| formula | space group | theory | volume per atom [Å^3/atom] | measured |
|---|---|---|---|---|
| YAuSn | P6$_{3}$mc | r2SCAN+rVV10 | 23 | volume 22.87 Å³/atom (diffraction) |
| ordered GaAs$_{0.75}$P$_{0.25}$ | P$\bar{4}$3m | r2SCAN meta-GGA | 22 | - |
| MgCd2Se3 | Imm2 | r2SCAN+rVV10 | 28 | - |
| Zn$_{2}$AlO$_{2}$N | Pca2$_{1}$ | r2SCAN meta-GGA | 11 | - |
| SrBiO3 | P21/c | r2SCAN meta-GGA | 15 | volume 15.38 Å³/atom (diffraction) |
| NdPtSn | Pnma | r2SCAN meta-GGA | 23 | - |
| Pd15ReSe32 | P-1 | r2SCAN meta-GGA | 21 | - |
| NbW$_{8}$ | R$\bar{3}$ | r2SCAN meta-GGA | 16 | - |